Computed values

PBEsol run on ordered Sc0.5In0.5N (space group Pmm2, orthorhombic) finished: a-axis length = 3.238 angstrom, unit-cell parameter b = 4.586 angstrom, unit cell dimension c = 9.624 angstrom
PBEsol run on NaNbO3 (space group R3c) finished: a-axis length = 5.496 angstrom, unit cell dimension c = 13.72 angstrom [experiment: a = 5.486, c = 13.73 Å (84 K, diffraction)]
PBE run on zinc-blende aluminum arsenide (space group F-43m, cubic), C atom occupying an As lattice site, 1/16 substitution finished: a-axis length = 5.653 angstrom, average bond length at the dopant site (4 nearest neighbors) = 2.010 angstrom, relative change in mean atomic volume = -4.151 %
r2SCAN run on magnesium cadmium zinc oxide (MgCdZn4O6) (space group P3m1, trigonal), Mn atom occupying a Zn lattice site (site 2 of 4), 25% Mn substitution finished: a-axis length = 3.316 angstrom, unit cell dimension c = 16.17 angstrom, average bond length at the dopant site (4 nearest neighbors) = 2.037 angstrom, relative change in mean atomic volume = 2.159 %
PBE run on lanthanum aluminum germanide (LaAlGe) (space group I4_1md, tetragonal) finished: a-axis length = 4.371 angstrom, unit cell dimension c = 14.85 angstrom, mass density = 5.583 g/cm^3, average nearest-neighbor distance ⟨dNN⟩ = 2.752 angstrom, smallest interatomic separation = 2.479 angstrom [experiment: a = 4.334, c = 14.81 Å (LaPtSi-type tetragonal, single crystal, 250 K, single-crystal x-ray diffraction)]
PBE run on Zr3Cu4Si2 (space group P31m) finished: a-axis length = 6.390 angstrom, unit cell dimension c = 3.990 angstrom
PBEsol run on molybdenum chromium silicide (MoCr2Si6) (space group C222, orthorhombic) finished: a-axis length = 4.472 angstrom, unit-cell parameter b = 7.702 angstrom, unit cell dimension c = 6.406 angstrom
r2SCAN run on Sn2GeSeTe2 (space group P3m1, trigonal) finished: a-axis length = 4.298 angstrom, unit cell dimension c = 11.14 angstrom, mass density = 6.002 g/cm^3, average nearest-neighbor distance ⟨dNN⟩ = 2.905 angstrom, smallest interatomic separation = 2.850 angstrom
PBEsol run on GeSi2N4 (space group Imma, orthorhombic) finished: a-axis length = 5.584 angstrom, unit-cell parameter b = 5.604 angstrom, unit cell dimension c = 7.916 angstrom
PBE+D3(BJ) run on ZnSiCS (space group R3m) finished: a-axis length = 3.472 angstrom, unit cell dimension c = 17.71 angstrom, mass density = 3.704 g/cm^3, average nearest-neighbor distance ⟨dNN⟩ = 1.953 angstrom, average layer spacing d_avg = 5.904 angstrom
PBE run on ordered In1.5Al0.5O3 (space group R3, rhombohedral), Mo atom occupying an In lattice site (site 2 of 3), 1/12 substitution finished: a-axis length = 5.384 angstrom, unit cell dimension c = 14.28 angstrom, average bond length at the dopant site (6 nearest neighbors) = 2.122 angstrom, relative change in mean atomic volume = -0.195 %
PBEsol run on AlGa3N2P2 (space group P3m1, trigonal), C atom occupying a N lattice site (next to 1 Al and 3 Ga), 1/8 substitution finished: a-axis length = 3.474 angstrom, unit cell dimension c = 11.80 angstrom, average bond length at the dopant site (4 nearest neighbors) = 2.009 angstrom, relative change in mean atomic volume = -0.329 %
PBE run on magnesium manganese telluride (MgMnTe2) (space group P-4m2, tetragonal), Ga atom occupying a Mg lattice site, 1/8 substitution finished: a-axis length = 4.525 angstrom, unit cell dimension c = 6.366 angstrom, average bond length at the dopant site (4 nearest neighbors) = 2.809 angstrom, relative change in mean atomic volume = -0.215 %
PBEsol run on cobalt aluminide (CoAl) (space group R-3m, rhombohedral) finished: a-axis length = 2.682 angstrom, unit cell dimension c = 11.50 angstrom
PBEsol run on tungsten mononitride (WN) (space group P6_3/mmc, hexagonal) finished: a-axis length = 2.824 angstrom, unit cell dimension c = 5.754 angstrom, mass density = 16.54 g/cm^3, average nearest-neighbor distance ⟨dNN⟩ = 2.174 angstrom, smallest interatomic separation = 2.174 angstrom [experiment: WN (hexagonal, P-6m2): density 15940 kg/m³, or 15.94 g/cm³]
PBE run on AlCuSSe (space group Cm, monoclinic), biaxially strained by -2.25% in the ordered crystal's own (11-20) plane finished: a-axis length = 6.573 angstrom, unit-cell parameter b = 3.936 angstrom, unit cell dimension c = 6.650 angstrom